Simulation summary

With DFT (PBE), we obtain for trigonal HfVC (space group #156) an enthalpy of formation of -0.5 eV per atom.
With DFT-LDA, we obtain for CoFePtNi (space group Pmmm) an enthalpy of formation of -0.1 eV per atom.
Calculations on low-temperature orthorhombic lanthanum copper oxide with SCAN (remark: doubtful: it includes the strain energy of another functional's geometry) yield an enthalpy of formation of -2.9 eV per atom.
With DFT (PBEsol), we obtain for tetragonal ordered Zr0.4Ti0.6N (space group #139) an enthalpy of formation of -1.9 eV per atom.
With DFT (PBE), we obtain for tetragonal Re3MoO12 (space group #123) an enthalpy of formation of -1.8 eV per atom.
Calculations on rhombohedral CaTlScN2 (space group #160) with DFT (PBEsol) yield an enthalpy of formation of -0.9 eV per atom.
With PET-OMat-S (machine-learned potential), we obtain for tetragonal ZrMoMnOs (space group #119) an enthalpy of formation of -0.1 eV per atom.
With DFT (PBE), we obtain for monoclinic ordered Ge0.25Si0.75O2 (space group #12) an enthalpy of formation of -2.3 eV per atom.
With MACE-MPA-0+D3(BJ) (machine-learned potential), we obtain for Ba2GaTaN4 (space group P4mm) an enthalpy of formation of -0.9 eV per atom.
Calculations on monoclinic Al5InGa2N2As6 (space group #6) with PET-MAD-S 1.6 (machine-learned potential) yield an enthalpy of formation of -0.5 eV per atom.
Calculations on rhombohedral InBN2 (space group #146) with PET-OMAD-S (machine-learned potential) yield an enthalpy of formation of -0.2 eV per atom.
With SevenNet-0 (machine-learned potential), we obtain for monoclinic CaCdSi2O6 (space group #15) an enthalpy of formation of -2.6 eV per atom.
Experiment gives AgGaS2 (I-42d) a formation enthalpy of -302.8 kJ/mol (298 K, EMF). Calculations on hexagonal AgGaS2 (AGS) (space group #187) with DFT-LDA yield an enthalpy of formation of -0.2 eV per atom.
As measured, NaZnF3 (Pnma) has a formation enthalpy of -1344 kJ/mol (powder, 298 K, solution calorimetry in nitric acid). Calculations on orthorhombic perovskite sodium trifluorozincate with DFT (PBEsol) yield an enthalpy of formation of -2.5 eV per atom.
With DFT (PBE), we obtain for VTiGeSi3 (space group C2) an enthalpy of formation of -0.4 eV per atom.
Calculations on tetragonal SnCdSe2 (space group #123) with MACE-MPA-0 (machine-learned potential) yield an enthalpy of formation of -0.5 eV per atom.